Calculated properties

* AgBiO2 (space group C2/c): DFT-r2SCAN calculated direct band gap 1.843 eV
* Ge2Sc2Te5 (space group P-3m1), +2% uniaxial strain along [1-100]: DFT (LDA) calculated direct band gap 0.573 eV
* KNaTiF6 (space group F-43m): r2SCANh calculated direct band gap 6.403 eV
* HZO (space group P2_1): DFT-HSE06 calculated direct band gap 5.900 eV
* tetragonal strontium hafnate (space group I4/mcm), biaxial ε∥ = +4.5%, (001) plane: DFT-r2SCAN calculated direct band gap 4.344 eV; vs measured: SrHfO3 (Pnma): band gap = 6.1 eV (film, spectroscopic ellipsometry)
* 3C-silicon carbide, biaxial ε∥ = -2%, (111) plane: DFT-HSE06 calculated direct band gap 5.704 eV; vs measured: unstrained SiC (3C, F-43m): smallest direct gap = 6.0 eV (298 K)
* MgCdZn2S4 (space group P3m1): GLLB-SC calculated direct band gap 3.159 eV
* KNbO2S (space group P4mm), biaxial ε∥ = +1.5%, (001) plane: HSE06@PBE calculated direct band gap 3.293 eV
* In2ClI (space group Amm2), ε_[010] = -1.5%, uniaxial: rev-vdW-DF2 calculated direct band gap 1.273 eV
* Al2AsSb (space group R3m): GW (G0W0 from PBE) calculated direct band gap 1.152 eV
* Ga2AlN3 (space group P-3m1), at 8 GPa: DFT (LDA) calculated direct band gap 2.571 eV; vs measured: Ga2AlN3 (alloy, P63mc): band gap = 4.09 eV (film, photoluminescence peak)
* HfWGeSiO8 (space group P-1): DFT-r2SCAN (remark: doubtful: the gap is so narrow that the bands may be crossed or inverted) calculated direct band gap 0.235 eV
* zinc-blende SiGe, +1.6% biaxial strain in (110), no Poisson relaxation: GW (G0W0 from PBE) calculated direct band gap 2.115 eV
* Hg2ZnTe3 (space group C2), +1% uniaxial deformation along [100], cell otherwise fixed: DFT (LDA) calculated direct band gap 0.788 eV
* InGa3Se4 (space group P3m1), ε_[11-20] = +2.4%, uniaxial: HSE06+D3(BJ) calculated direct band gap 1.162 eV
* HfZrS4, atomically thin sheet, in-plane εxx = εyy = +1.5%: DFT-PBEsol calculated direct band gap 1.210 eV
* BaPbTi2O6 (space group I4/mmm), constrained to the SrPbTi2O6 lattice: DFT-PBEsol calculated direct band gap 1.895 eV
* h-boron nitride, initial symmetry P63/mmc: GW (G0W0 from PBE) calculated direct band gap 4.929 eV; vs measured: BN (hexagonal layered, P63/mmc): smallest direct gap = 6.36 eV (film, 300 K, photocurrent excitation spectroscopy)
* CdZn3Te4 (space group P3m1): DFT-r2SCAN calculated direct band gap 1.523 eV
* indium monoselenide, atomically thin sheet, in-plane εxx = εyy = +2%: WC calculated direct band gap 1.094 eV
* Mg2ZnO3 (space group P-3m1), +2% biaxial strain in the (0001) plane: DFT-r2SCAN calculated direct band gap 2.897 eV
* BiAsSTe2, atomically thin sheet, constrained to the BiSbSTe2 lattice: HSE06@PBE calculated direct band gap 1.444 eV
* RbLiNb2O6 (space group R32): DFT-r2SCAN calculated direct band gap 2.075 eV
* K2NaBiF6 (space group P4/mmm), at 6 GPa: HSE06@PBE calculated direct band gap 4.278 eV